First-principles data

In experiments on unstrained LiAlSe2 (Pna21), the band gap is 3.6 eV (powder, optical band gap). Calculations on LiAlSe2 (lithium aluminum selenide) [P-3m1, no. 164] (lattice fixed to that of LiAlS2) with HSE yield a theoretical band gap of 2.55 eV.